Calculated properties

monoclinic Mg₂CdZnO₄ [Pm], uniaxial strain ε = +1.6% along [100]; DFT (PBEsol); lattice constant a 5.405 Å; lattice constant b 3.313 Å; lattice constant c 5.781 Å; density 4.658 g/cm³; mean distance to the nearest neighbour 1.993 Å; shortest distance from Mg to its first shell of neighbours 1.933 Å
ZrAgGe [I4/mmm]; r2SCAN meta-GGA; lattice constant a 3.906 Å; lattice constant c 14.53 Å; density 8.143 g/cm³; mean distance to the nearest neighbour 2.744 Å
monoclinic Sb₄As₂TeS₃ [Cm], uniaxial strain ε = +0.8% along [010]; HSE06+D3; lattice constant a 10.99 Å; lattice constant b 4.029 Å; lattice constant c 12.69 Å; density 5.548 g/cm³; mean distance to the nearest neighbour 2.501 Å; shortest distance from Sb to its first shell of neighbours 2.415 Å
perovskite rubidium calcium hydride; HSE06 hybrid DFT; lattice constant a 4.530 Å; density 2.296 g/cm³; mean distance to the nearest neighbour 2.453 Å; shortest distance from Rb to its first shell of neighbours 3.203 Å; longest distance from Rb to its first shell of neighbours 3.203 Å; vs measured: a = 4.547 Å (experimental value quoted from Sato et al.)
orthorhombic ZrTaAu₈ [Cmmm]; r2SCAN meta-GGA; lattice constant a 4.278 Å; lattice constant b 19.67 Å; lattice constant c 4.264 Å; density 17.11 g/cm³; mean distance to the nearest neighbour 2.884 Å
tetragonal NbPt₃ [I4/mmm], +1.2% equibiaxial strain in (001); r2SCAN meta-GGA; lattice constant a 3.988 Å; lattice constant c 7.956 Å; density 17.80 g/cm³; mean distance to the nearest neighbour 2.816 Å; shortest distance from Pt to its first shell of neighbours 2.816 Å; longest distance from Pt to its first shell of neighbours 2.820 Å
orthorhombic Al₂NbVO₈ [Pmma]; HSE06 hybrid DFT; lattice constant a 5.805 Å; lattice constant b 5.791 Å; lattice constant c 8.188 Å; density 3.931 g/cm³; mean distance to the nearest neighbour 1.744 Å; shortest distance from O to its first shell of neighbours 1.703 Å
monoclinic TiW₂NiSi₄ [Pm], uniaxial strain ε = -1.2% along [010]; r2SCAN meta-GGA; lattice constant a 4.779 Å; lattice constant b 3.966 Å; lattice constant c 5.840 Å; density 8.934 g/cm³; mean distance to the nearest neighbour 2.400 Å; shortest distance from Ti to its first shell of neighbours 2.556 Å